First-principles data

With HISS+SOC, we obtain for In2Te (Cmcm) (+2% biaxial strain in the (100) plane) a N(E) within ~0.2 eV of EF of 0.268 states/eV per atom, a total energy per atom referenced to zero strain of 3.753 meV per atom and an avg. in-plane stress (+ = tension) of 0.975 GPa.
With WC, we obtain for Cd4ZnS3Se2 (Imm2) (remark: doubtful: it includes the strain energy of another functional's geometry) an E_form of -0.62 eV/atom.
Calculations on W5Mo4 intermetallic (I4/mmm) (-3% biaxial strain parallel to (100)) with EAM (force field) yield a softest optical mode frequency at q = 0 (negative if unstable) of 112.0 1/cm.
Calculations on KNa2P (potassium sodium phosphide) (Fm-3m) with HSE06 yield a bulk elastic modulus of 27 GPa.
With r2SCAN, we obtain for Ti2Pd2GeSi (R3m) (+2.4% biaxial strain parallel to (0001)) (remark: doubtful) an average electronic part of the relative permittivity of 20.26 and a direction-averaged n(0) of 4.501.
In experiments on BAs (F-43m), the thermal conductivity is 1160 W/(m K) (295 K, time-domain thermoreflectance). In experiments on BAs (zincblende, F-43m), the thermal conductivity is 1260 W/(m K) (single crystal, 298 K, isotopically pure 10B, highest of many spots, time-domain thermoreflectance) and the thermal conductivity is 1180 W/(m K) (single crystal, 298 K, isotopically pure 11B, highest of many spots, time-domain thermoreflectance). Calculations on wurtzite BAs with PET-OMat-S (machine-learned potential) yield an average κL at 300 K of 850.8 W m-1 K-1, a phonon thermal conductivity perpendicular to the c-axis at 300 K of 909.7 W m-1 K-1, a κph ∥ c at 300 K of 732.9 W m-1 K-1 and a direction-averaged lattice contribution to the thermal conductivity at 300 K with every element isotopically pure of 958.3 W m-1 K-1.
With Stillinger-Weber (force field), we obtain for Cd2Zn5S7 (cadmium zinc sulfide) (R3m) (remark: without LO-TO splitting) a maximum zone-center phonon frequency (no LO-TO splitting) of 460 1/cm.
Calculations on AgAlS2 (R-3m) with r2SCAN yield a softest optical mode frequency at q = 0 (negative if unstable) of 67.23 1/cm, an average κL at 300 K of 9.869 W m-1 K-1, a phonon thermal conductivity perpendicular to the c-axis at 300 K of 9.526 W m-1 K-1, a κph ∥ c at 300 K of 10.56 W m-1 K-1 and a direction-averaged lattice contribution to the thermal conductivity at 300 K with every element isotopically pure of 9.933 W m-1 K-1.
With HSE06, we obtain for InGa3N3As (Cm) (+2% biaxial strain parallel to (010)) a N(E) within ~0.2 eV of EF of 0.046 states/eV per atom, a total energy per atom referenced to zero strain of 10.17 meV per atom and an avg. in-plane stress (+ = tension) of 5.274 GPa.
With MACE-MPA-0 (machine-learned potential), we obtain for SnHgS2 (tin mercury sulfide) (R-3m) an E_form of -0.26 eV/atom.
Calculations on Fr2NaGaF6 (francium sodium gallium fluoride) (Fm-3m) with HSE06+BSE yield a binding energy of the first direct exciton of 1.311 eV, an EX (lowest bright state) of 6.699 eV and a refractive index at 589 nm including excitonic effects of 1.631.
Experimentally, Ta2Al (P42/mnm) has a formation enthalpy of -34.2 kJ/mol (298 K, Knudsen effusion mass spectrometry). Calculations on Ta2Al intermetallic (P63/mmc) with PET-MAD-S 1.6 (machine-learned potential) yield an E_form of -0.17 eV/atom.
With r2SCAN, we obtain for CaAl2Si2O8 (P-3) (remark: without LO-TO splitting) a maximum zone-center phonon frequency (no LO-TO splitting) of 1185 1/cm.
With r2SCAN, we obtain for LaAgTe2 (lanthanum silver telluride) (P212121) a calculated bandgap energy of 1.41 eV.
Calculations on VRhZn intermetallic (P4/nmm) (-3% biaxial strain parallel to (001)) with PET-OMAD-S (machine-learned potential) yield a mean atomic volume of 13.1 Å3/atom.
Calculations on Au2ZnSnTe4 (gold zinc tin telluride) (I-4) (at the lattice parameters of Au2ZnGeTe4) with r2SCAN yield a softest optical mode frequency at q = 0 (negative if unstable) of 11.36 1/cm.
With TPSS, we obtain for Hf2MnAu intermetallic (P4/mmm) a mean atomic volume of 17.3 Å3/atom.
With MS0, we obtain for Sr2PdPt (R3m) a mean atomic volume of 33.4 Å3/atom.
With PET-OMat-S (machine-learned potential), we obtain for HfWPt4 intermetallic (Pmmm) an E_form of -0.68 eV/atom.
Calculations on orthorhombic GeS (Pnma) (under +3% shear between [010] and [100]) with r²SCAN+rVV10 (remark: without LO-TO splitting) yield a maximum zone-center phonon frequency (no LO-TO splitting) of 338 1/cm.
In the lab, Bi2Te2Se (R-3m) shows a band gap of 0.29 eV (maximum of Bi2Te3-Bi2Se3 solid solutions, near this composition). With GW (G0W0@r²SCAN), we obtain for tetradymite-type Bi2Te2Se (R-3m) a calculated minimum vertical band gap of 0.668 eV.
With MACE-MPA-0 (machine-learned potential), we obtain for La2Ir (Pnnm) a mean atomic volume of 33.6 Å3/atom.
With HSE06, we obtain for TiNiSi4 (titanium nickel silicide) (P4/mmm) a calculated bandgap energy of 0.00 eV.
Calculations on Hf8Ir2AgAu intermetallic (I4/mmm) with HSE06 yield a N(E) within ~0.4 eV of EF of 0.408 states/eV per atom and a maximum zone-centre vibrational frequency of the computational cell of 182.9 1/cm.